{"compound": "LuVNO", "space_group": "P4/mmm", "method": "PBE0", "magnetization M [μB/atom]": 0.00}
{"compound": "V-Fe-Ir-Ni compound VFeIrNi", "space_group": "Pmmm", "method": "DFT-PBEsol", "remark": "doubtful", "magnetization M [μB/atom]": 0.40}
{"compound": "FePdNi2N (iron palladium nickel nitride)", "space_group": "P4/mmm", "method": "DFT-PBEsol", "magnetization M [μB/atom]": 0.77}
{"compound": "Fe2S2ClI", "space_group": "Pmm2", "method": "DFT-HSE06", "magnetization M [μB/atom]": 0.33}
{"compound": "Li2MnCl4", "space_group": "I-42m", "system": "+2.4% biaxial strain in the (001) plane, other dimensions held", "method": "DFT-r2SCAN", "magnetization M [μB/atom]": 0.71}
{"compound": "BaMnSb2O8", "space_group": "C2/m", "system": "collinear up-up-down state", "method": "DFT-HSE06", "magnetization M [μB/atom]": 0.08}
{"compound": "VNi2Ge (vanadium nickel germanide)", "space_group": "I4/mmm", "method": "DFT-PBEsol", "magnetization M [μB/atom]": 0.19}
{"compound": "FeGaO3 (iron gallium oxide)", "space_group": "P6_3/mmc", "method": "SCAN", "magnetization M [μB/atom]": 1.00, "expt.": "FeGaO3 (orthorhombic Pc2_1n, Pna21): saturation moment per atom = 0.09 μB (ceramic, 5 K, vibrating sample magnetometry)"}
{"compound": "Ir-Co compound Ir3Co", "space_group": "I4/mmm", "system": "uniaxial [001] strain of -1%", "method": "OFR2", "magnetization M [μB/atom]": 0.43}
{"compound": "MnSnSe4", "space_group": "P2/m", "system": "spins 90° spiral", "method": "r2SCAN+rVV10", "magnetization M [μB/atom]": 0.00}
{"compound": "Gd-Mn-Ru-Pb compound GdMnRuPb2", "space_group": "I-4m2", "method": "DFT-r2SCAN", "magnetization M [μB/atom]": 0.76}
{"compound": "Fe-Pt-Ag compound FePt2Ag", "space_group": "P4/mmm", "system": "at the lattice parameters of FePt2Zn", "method": "PBEsol+SOC", "magnetization M [μB/atom]": 0.86}
{"compound": "Fe-Ag-Cu compound FeAgCu2", "space_group": "I-4m2", "method": "DFT (LDA)", "magnetization M [μB/atom]": 0.69}
{"compound": "Mn2SbBi", "space_group": "R-3m", "method": "DFT-r2SCAN", "magnetization M [μB/atom]": 2.03}
{"compound": "Sr2MnWO6", "space_group": "P21/c", "system": "+1.6% biaxial strain in the (100) plane", "method": "DFT-r2SCAN", "remark": "not the ground state", "magnetization M [μB/atom]": 0.50}
{"compound": "Co-Ag compound CoAg", "space_group": "R-3m", "system": "+1.6% biaxial strain parallel to (0001)", "method": "DFT-HSE06", "remark": "doubtful: the cells may be in different spin or electronic states, so their differences needn't come from the stated change", "magnetization M [μB/atom]": 0.97}